Calculated properties

formula, space group, case, method, result, measured
delta′-Ti₂N, -, -1.6% biaxial strain in the (001) plane, PBE, lattice constant a 4.082 Å; lattice constant c 8.956 Å; density 4.884 g/cm³; mean distance to the nearest neighbour 2.049 Å; shortest distance from N to its first shell of neighbours 2.049 Å; longest distance from N to its first shell of neighbours 2.064 Å, "unstrained Ti2N (P42/mnm): density = 4.913 g/cm³ (X-ray density); unstrained Ti2N (tetragonal ordered, I41/amd): a = 4.226, c = 8.452 Å (annealed at 800 K)"
tetragonal perovskite TiBaO₃, -, -0.5% uniaxial strain along [001], PBEsol, lattice constant a 3.972 Å; lattice constant c 4.049 Å; density 6.061 g/cm³; mean distance to the nearest neighbour 2.091 Å; shortest distance from Ba to its first shell of neighbours 2.787 Å; longest distance from Ba to its first shell of neighbours 2.886 Å, "unstrained TiBaO3 (tetragonal perovskite, P4mm): a = 3.99, c = 4.03 Å; unstrained TiBaO3 (tetragonal, P4mm): density = 5.9988 g/cm³ (single crystal, 298 K)"
Sn2SSe3, P3m1, at 6 GPa, PBE+D3(BJ), lattice constant a 3.719 Å; lattice constant c 10.96 Å; density 6.405 g/cm³; mean distance to the nearest neighbour 2.644 Å; shortest distance from Sn to its first shell of neighbours 2.585 Å; longest distance from Sn to its first shell of neighbours 2.679 Å, -
triclinic V₂NiO₆, -, +2% uniaxial strain along [001], PBEsol, lattice constant a 4.718 Å; lattice constant b 7.025 Å; lattice constant c 8.861 Å; density 4.472 g/cm³; mean distance to the nearest neighbour 1.727 Å; shortest distance from V to its first shell of neighbours 1.625 Å, "V2NiO6 (P-1): a = 4.789, b = 7.162, c = 8.816 Å (powder, X-ray diffraction, on the paper's own axes)"
ordered ZnSn₀.₅Si₀.₂₅Ge₀.₂₅O₃, "R3, No. 146", at 10 GPa, PBE, lattice constant a 5.101 Å; lattice constant c 26.61 Å; density 6.577 g/cm³; mean distance to the nearest neighbour 1.894 Å; shortest distance from Zn to its first shell of neighbours 1.954 Å; longest distance from Zn to its first shell of neighbours 1.992 Å, -
Cu₄CoIrMoW, "Amm2, No. 38", -, r2SCAN, lattice constant a 4.266 Å; lattice constant b 5.212 Å; lattice constant c 9.299 Å; density 12.61 g/cm³; mean distance to the nearest neighbour 2.486 Å; shortest distance from Mo to its first shell of neighbours 2.477 Å, -
MnLiOF₂, "C2/c, No. 15", -, PBE+U, lattice constant a 9.704 Å; lattice constant b 8.890 Å; lattice constant c 5.305 Å; β of the conventional cell 98.90 °, -
CaCuO2, P4/mmm, -, LDA, lattice constant a 3.786 Å; lattice constant c 3.097 Å; density 5.074 g/cm³; mean distance to the nearest neighbour 2.031 Å, "a = 3.853, c = 3.177 Å (powder)"
ordered Mg₀.₅Zn₀.₅Al₂O₄, "F4̄3m, No. 216", +0.75% biaxial strain in the (111) plane, PBEsol, lattice constant a 8.131 Å; density 4.023 g/cm³; mean distance to the nearest neighbour 1.927 Å; shortest distance from O to its first shell of neighbours 1.919 Å; longest distance from O to its first shell of neighbours 1.961 Å; strain normal to the (111) plane -0.403 %, -
CdMnSe2, Cm, -, PBEsol, lattice constant a 7.166 Å; lattice constant b 4.209 Å; lattice constant c 6.838 Å; density 5.238 g/cm³; mean distance to the nearest neighbour 2.518 Å; β of the conventional cell 90.62 °, -
GaNiMnO₄, "Imma, No. 74", -, PBE+U, lattice constant a 5.930 Å; lattice constant b 6.020 Å; lattice constant c 8.574 Å, -
NiCo₃Si₈, "I4/mmm, No. 139", +0.75% biaxial strain in the (001) plane, PBEsol, lattice constant a 5.378 Å; lattice constant c 10.56 Å; density 5.003 g/cm³; mean distance to the nearest neighbour 2.310 Å; shortest distance from Co to its first shell of neighbours 2.307 Å; longest distance from Co to its first shell of neighbours 2.309 Å, -
Pt₅Ba, "P6/mmm, No. 191", -0.75% biaxial strain in the (0001) plane, r2SCAN, lattice constant a 5.542 Å; lattice constant c 4.340 Å; density 16.01 g/cm³; mean distance to the nearest neighbour 2.780 Å; shortest distance from Pt to its first shell of neighbours 2.696 Å; longest distance from Pt to its first shell of neighbours 2.771 Å, "unstrained Pt5Ba (CaCu5 type, P6/mmm): density = 16.21 g/cm³ (X-ray density, X-ray powder diffraction); unstrained Pt5Ba (P6/mmm): a = 5.51, c = 4.34 Å (quoted from Pearson's handbooks)"
CrFeNi2, Pmmm, -0.8% biaxial strain in the (001) plane, PBE, lattice constant a 2.493 Å; lattice constant b 3.607 Å; lattice constant c 4.988 Å; density 8.338 g/cm³; mean distance to the nearest neighbour 2.490 Å; shortest distance from Ni to its first shell of neighbours 2.487 Å, -
ordered Si₀.₅Sn₀.₅, "I4̄m2, No. 119", -, PBEsol, lattice constant a 5.303 Å; lattice constant c 2.994 Å; density 5.792 g/cm³; mean distance to the nearest neighbour 2.755 Å, -
ordered W₀.₅Mo₀.₅Se₀.₂₅Te₁.₇₅, "Pm, No. 6", -1% biaxial strain in the (001) plane, PBE+D3(BJ), lattice constant a 6.212 Å; lattice constant b 3.412 Å; lattice constant c 13.64 Å; density 8.837 g/cm³; mean distance to the nearest neighbour 2.687 Å; shortest distance from Mo to its first shell of neighbours 2.526 Å, -
HfSnO₃, "Pm3̄m, No. 221", at 3 GPa, PBEsol, lattice constant a 4.073 Å; density 8.486 g/cm³; mean distance to the nearest neighbour 2.205 Å, -
Zr₂HfCN₂, "I4mm, No. 107", -, PBE, lattice constant a 3.259 Å; lattice constant c 13.91 Å; density 9.013 g/cm³; mean distance to the nearest neighbour 2.288 Å; shortest distance from Zr to its first shell of neighbours 2.303 Å; longest distance from Zr to its first shell of neighbours 2.367 Å, -
SrZrAg2Pb2, P-62m, at 2 GPa, PBE, lattice constant a 7.372 Å; lattice constant c 9.437 Å; density 9.073 g/cm³; mean distance to the nearest neighbour 2.967 Å; mean distance from the Sr site to its 16 nearest neighbours 3.601 Å, -
Ir₃WO₈, "R3̄, No. 148", +1.2% biaxial strain in the (0001) plane, PBEsol, lattice constant a 7.017 Å; lattice constant c 8.374 Å; density 12.40 g/cm³; mean distance to the nearest neighbour 1.997 Å; shortest distance from W to its first shell of neighbours 1.983 Å; longest distance from W to its first shell of neighbours 1.983 Å, -
Os₆VB₃, "Cm, No. 8", -, PBE, lattice constant a 12.91 Å; lattice constant b 7.505 Å; lattice constant c 4.842 Å; β of the conventional cell 90.10 °, -
Mn₂Sb₂O₅, "P3̄m1, No. 164", at 1.5 GPa, rev-vdW-DF2, lattice constant a 3.337 Å; lattice constant c 12.46 Å; density 5.991 g/cm³; mean distance to the nearest neighbour 2.206 Å; shortest distance from Sb to its first shell of neighbours 2.183 Å; longest distance from Sb to its first shell of neighbours 2.183 Å, -
ordered Hf₁.₅Zr₁.₅N₂, "Cm, No. 8", +2% uniaxial strain along [001], PBEsol, lattice constant a 15.54 Å; lattice constant b 3.197 Å; lattice constant c 5.673 Å; density 10.26 g/cm³; mean distance to the nearest neighbour 2.255 Å; shortest distance from Zr to its first shell of neighbours 2.271 Å, -
HfFe₂CaO₆, "R32, No. 155", at 1.5 GPa, PBEsol, lattice constant a 5.317 Å; lattice constant c 12.35 Å; density 7.023 g/cm³; mean distance to the nearest neighbour 1.957 Å; shortest distance from O to its first shell of neighbours 1.880 Å; longest distance from O to its first shell of neighbours 2.013 Å, -
GaTe, -, "ultrathin sheet, +4% uniaxial strain in its plane, at right angles to a shortest lattice vector", PBEsol, lattice constant a 4.076 Å; lattice constant b 24.29 Å; mean distance to the nearest neighbour 2.553 Å; height between the outermost atoms 5.295 Å; shortest distance from Ga to its first shell of neighbours 2.414 Å; longest distance from Ga to its first shell of neighbours 2.707 Å, -
ordered HgS₀.₅Se₀.₅, "P3m1, No. 156", +2.4% biaxial strain in the (0001) plane, PBEsol, lattice constant a 4.356 Å; lattice constant c 6.814 Å; density 7.596 g/cm³; mean distance to the nearest neighbour 2.604 Å; shortest distance from Hg to its first shell of neighbours 2.574 Å; longest distance from Hg to its first shell of neighbours 2.687 Å, -
PbZrO3, P4mm, +0.75% biaxial strain in the (001) plane, PBEsol, lattice constant a 4.144 Å; lattice constant c 4.219 Å; density 7.937 g/cm³; mean distance to the nearest neighbour 2.139 Å; shortest distance from Zr to its first shell of neighbours 1.975 Å; longest distance from Zr to its first shell of neighbours 2.245 Å, unstrained PbZrO3 (Pbam): density = 8.3 g/cm³
FeRuO₂F₂, "C2/c, No. 15", -, PBE+U, lattice constant a 12.54 Å; lattice constant b 4.985 Å; lattice constant c 5.541 Å; β of the conventional cell 90.30 °, -
ScKSTe, "R3m, No. 160", -, PBE, lattice constant a 4.055 Å; lattice constant c 23.44 Å; density 3.638 g/cm³; mean distance to the nearest neighbour 2.871 Å; shortest distance from S to its first shell of neighbours 2.671 Å; longest distance from S to its first shell of neighbours 2.671 Å, -
Zn₆CuGd₃Mg₈, "P6̄2m, No. 189", -, PBE+U, lattice constant a 10.13 Å; lattice constant c 4.150 Å, -
ordered Cd₀.₆Zn₀.₄S₀.₆Se₀.₄, "Cm, No. 8", +0.75% uniaxial strain along [001], r2SCAN, lattice constant a 13.44 Å; lattice constant b 4.064 Å; lattice constant c 10.14 Å; density 4.951 g/cm³; mean distance to the nearest neighbour 2.448 Å; shortest distance from Se to its first shell of neighbours 2.465 Å, -
TiMoTe4, P21/m, +3% biaxial strain in the (001) plane, PBE+D3(BJ), lattice constant a 6.542 Å; lattice constant b 3.637 Å; lattice constant c 13.15 Å; density 7.013 g/cm³; mean distance to the nearest neighbour 2.742 Å; shortest distance from Te to its first shell of neighbours 2.689 Å, -